Calculated properties

triclinic CsSe3 (space group P-1, #2), +2.4% uniaxial strain along [001]
functional: DFT (LDA)
theoretical lowest direct bandgap: 0.961 eV

orthorhombic NaCuSe (space group Cmme, #67), +2% biaxial strain in the (001) plane
functional: DFT-HSE06
theoretical lowest direct bandgap: 3.412 eV
median optical transition energy: 6.028 eV

C9H6AuClN3PS3 (space group P-1), at 4 GPa
functional: M11-L
theoretical lowest direct bandgap: 2.938 eV

tetragonal YScRh2Te2 (space group P-4m2, #115)
functional: DFT-PBEsol
theoretical lowest direct bandgap: 0.462 eV

monoclinic C2I4O2Pt2 (space group C2/c, #15), at 4 GPa
functional: rVV10
theoretical lowest direct bandgap: 1.225 eV

C7H5FO2 (space group P21)
functional: DD-r2SCANH
theoretical lowest direct bandgap: 4.766 eV

triclinic C2H18CdN2O12S2 (space group P-1, #2), at 1 GPa
functional: HSE06+D3(BJ)
theoretical lowest direct bandgap: 6.728 eV
harmonic mean of the directional hole effective masses: 3.409 m₀

trigonal HgSiS (space group P3m1, #156)
functional: r2SCAN+rVV10
theoretical lowest direct bandgap: 1.206 eV

Cs3Ag2I (space group P4/mmm), +3% uniaxial strain along [100], other dimensions held
functional: N12-SX
theoretical lowest direct bandgap: 1.358 eV

Pb6STe5 (space group C2/m), +2% biaxial strain in the (010) plane, other dimensions held
functional: DFT-HSE06
theoretical lowest direct bandgap: 1.226 eV

rhombohedral NaLi2Rh3S6 (space group R-3, #148)
functional: DFT-HSE06
theoretical lowest direct bandgap: 2.139 eV
harmonic mean of the directional hole effective masses: 1.467 m₀

MgIn2SnN4 (space group Pmm2)
functional: DFT-HSE06
theoretical lowest direct bandgap: 1.337 eV

delafossite LaCuO2 (space group R-3m), +1.6% biaxial strain in the (10-10) plane, other dimensions held
functional: DD-r2SCANH+SOC
theoretical lowest direct bandgap: 4.605 eV

cubic KTaO3, +1% biaxial strain in the (110) plane
functional: DFT (LDA)
theoretical lowest direct bandgap: 2.563 eV
lab value: unstrained KTaO3 (Pm-3m): smallest direct gap = 4.35 eV (single crystal, spectroscopic ellipsometry)

SiO2 (space group P212121)
functional: DFT-HSE06
theoretical lowest direct bandgap: 7.527 eV
lab value: SiO2 (P42/mnm): optical gap = 8.75 eV (single crystal, 290 K, optical absorption threshold)

alpha-WSnO4, +1.2% shear strain between [010] and [001]
functional: DFT-HSE06
remark: doubtful: the differences between the cells may be largely numerical noise or rounding
theoretical lowest direct bandgap: 2.210 eV
lab value: unstrained WSnO4 (β, P213): optical gap = 2.91 eV (powder, microcubes)